{"formula": "LaZrBi", "sg": "I4/mmm, no. 139", "xc": "r2SCAN+rVV10", "maximum atomic magnetic moment μ_max [μB]": 0.21, "volume magnetization μ0M [T]": 0.00, "magnitude of the spin polarization at the Fermi level [%]": 0.0, "energy of the lowest non-ferromagnetic order relative to the ferromagnetic state [meV per magnetic atom]": -6}
{"formula": "BaNd2CoS5", "sg": "I4/mcm, no. 140", "xc": "r2SCAN", "remark": "4f moments left out; the magnetic order is undecided", "maximum atomic magnetic moment μ_max [μB]": 2.29, "volume magnetization μ0M [T]": 0.17}
{"formula": "ScVSb", "sg": "Cmcm, no. 63", "xc": "r2SCAN+rVV10", "remark": "the magnetic order is undecided", "maximum atomic magnetic moment μ_max [μB]": 1.62, "volume magnetization μ0M [T]": 0.13, "magnitude of the spin polarization at the Fermi level [%]": 8}
{"formula": "Fe2Al", "sg": "P-3m1, no. 164", "xc": "r2SCAN", "maximum atomic magnetic moment μ_max [μB]": 2.71, "volume magnetization μ0M [T]": 1.51, "magnitude of the spin polarization at the Fermi level [%]": 61, "energy of the lowest non-ferromagnetic order relative to the ferromagnetic state [meV per magnetic atom]": 39}
{"formula": "ThU3Re8", "sg": "Cm", "xc": "r2SCAN", "remark": "the magnetic order is undecided", "maximum atomic magnetic moment μ_max [μB]": 1.71, "volume magnetization μ0M [T]": 0.26, "magnitude of the spin polarization at the Fermi level [%]": 24, "energy of the lowest non-ferromagnetic order relative to the ferromagnetic state [meV per magnetic atom]": 2}
{"formula": "Sr2CoFeO6", "sg": "I4/mmm, no. 139", "xc": "r2SCAN+U", "maximum atomic magnetic moment μ_max [μB]": 3.29, "volume magnetization μ0M [T]": 0.72, "magnitude of the spin polarization at the Fermi level [%]": 64, "expt.": "SrFe0.5Co0.5O3 (alloy, Pm-3m): saturation moment per atom = 0.604 μB"}
{"formula": "Ba2CuNiN2", "sg": "P-1, no. 2", "xc": "r2SCAN", "maximum atomic magnetic moment μ_max [μB]": 0.41, "volume magnetization μ0M [T]": 0.03, "magnitude of the spin polarization at the Fermi level [%]": 69}
{"formula": "EuIr2As2", "sg": "P4/nmm", "xc": "r2SCAN", "maximum atomic magnetic moment μ_max [μB]": 6.72, "volume magnetization μ0M [T]": 0.00, "magnitude of the spin polarization at the Fermi level [%]": 0.0, "energy of the lowest non-ferromagnetic order relative to the ferromagnetic state [meV per magnetic atom]": -11}
{"formula": "ScCoNi", "sg": "P3m1, no. 156", "xc": "r2SCAN", "remark": "the magnetic order is undecided", "maximum atomic magnetic moment μ_max [μB]": 1.67, "volume magnetization μ0M [T]": 0.38, "magnitude of the spin polarization at the Fermi level [%]": 36, "energy of the lowest non-ferromagnetic order relative to the ferromagnetic state [meV per magnetic atom]": 4}
{"formula": "Ti4Bi2H", "sg": "I4/mmm, no. 139", "xc": "r2SCAN+rVV10", "maximum atomic magnetic moment μ_max [μB]": 0.27, "volume magnetization μ0M [T]": 0.00, "magnitude of the spin polarization at the Fermi level [%]": 0.0, "energy of the lowest non-ferromagnetic order relative to the ferromagnetic state [meV per magnetic atom]": -4}
{"formula": "CaNdNi2", "sg": "P3m1, no. 156", "xc": "r2SCAN", "remark": "4f moments left out", "maximum atomic magnetic moment μ_max [μB]": 0.41, "volume magnetization μ0M [T]": 0.00, "magnitude of the spin polarization at the Fermi level [%]": 0.0, "energy of the lowest non-ferromagnetic order relative to the ferromagnetic state [meV per magnetic atom]": -7}
{"formula": "KNiAs", "sg": "Pnma, no. 62", "xc": "r2SCAN", "remark": "the magnetic order is undecided", "maximum atomic magnetic moment μ_max [μB]": 0.19, "volume magnetization μ0M [T]": 0.05, "magnitude of the spin polarization at the Fermi level [%]": 18, "energy of the lowest non-ferromagnetic order relative to the ferromagnetic state [meV per magnetic atom]": 0.0}
{"formula": "EuPb2Bi2", "sg": "P-3m1", "xc": "r2SCAN+rVV10", "remark": "the magnetic order is undecided", "maximum atomic magnetic moment μ_max [μB]": 6.91, "volume magnetization μ0M [T]": 0.45, "magnitude of the spin polarization at the Fermi level [%]": 55, "energy of the lowest non-ferromagnetic order relative to the ferromagnetic state [meV per magnetic atom]": 1}
{"formula": "LiLaP", "sg": "P63/mmc", "xc": "BEEF-vdW", "maximum atomic magnetic moment μ_max [μB]": 0.20, "volume magnetization μ0M [T]": 0.11, "magnitude of the spin polarization at the Fermi level [%]": 7, "energy of the lowest non-ferromagnetic order relative to the ferromagnetic state [meV per magnetic atom]": 9}
{"formula": "K2PtPb", "sg": "Cmcm", "xc": "r2SCAN+rVV10", "maximum atomic magnetic moment μ_max [μB]": 0.07, "volume magnetization μ0M [T]": 0.04, "magnitude of the spin polarization at the Fermi level [%]": 16}
{"formula": "CsNb2S4", "sg": "P-6m2", "xc": "r2SCAN", "remark": "the magnetic order is undecided", "maximum atomic magnetic moment μ_max [μB]": 0.15, "volume magnetization μ0M [T]": 0.00, "magnitude of the spin polarization at the Fermi level [%]": 36, "energy of the lowest non-ferromagnetic order relative to the ferromagnetic state [meV per magnetic atom]": 7}